First-principles data

r²SCAN predicts that cubic LiMg2Ga (No. 225) has an intrinsic resistivity at 300 K of 26.3 uOhm cm.

r²SCAN gives rhombohedral LiRhH2 (No. 166) an intrinsic resistivity at 300 K of 14.8 uOhm cm.

r²SCAN predicts that cubic YMgCdIn (No. 216) has an intrinsic resistivity at 300 K of 21.1 uOhm cm.

GGA-PBEsol predicts that tetragonal La3SiH4 (No. 123) has an intrinsic resistivity at 300 K of 56.3 uOhm cm.

GGA-PBEsol predicts that La2Ni2AsP (P-6m2) has an intrinsic resistivity at 300 K of 36.8 uOhm cm.

r²SCAN gives tetragonal Pd5InSi (No. 123) an intrinsic resistivity at 300 K of 7.7 uOhm cm.

GGA-PBEsol predicts that NiAs-type PtSn (P63/mmc) has an intrinsic resistivity at 300 K of 7.7 uOhm cm.

r²SCAN predicts that L12 TiPd3 (No. 221) has an intrinsic resistivity at 300 K of 12.8 uOhm cm.

GGA-PBEsol gives rhombohedral Y2BiPo (No. 166) an intrinsic resistivity at 300 K of 29.7 uOhm cm.

In the lab, LaRu2P2 (I4/mmm) shows a resistivity of 110 μΩ cm (in the basal plane, 300 K, as recorded in the Material Properties Open Database). GGA-PBEsol gives tetragonal LaRu2P2 (No. 139) an intrinsic resistivity at 300 K of 36.1 uOhm cm.

GGA-PBEsol predicts that tetragonal LiNiGe (No. 129) has an intrinsic resistivity at 300 K of 19.9 uOhm cm.

r²SCAN gives tetragonal NaLi2PdAg2 (No. 123) an intrinsic resistivity at 300 K of 5.2 uOhm cm.

r²SCAN predicts that tetragonal MgPdAg (No. 99) has an intrinsic resistivity at 300 K of 4.1 uOhm cm.

r²SCAN gives tetragonal BaPt2Zn2 (No. 139) an intrinsic resistivity at 300 K of 17.1 uOhm cm.

r²SCAN predicts that Y2AlH2 (I4/mmm) has an intrinsic resistivity at 300 K of 19.6 uOhm cm.

r²SCAN predicts that SrZnAl2Si (I4mm) has an intrinsic resistivity at 300 K of 29.8 uOhm cm.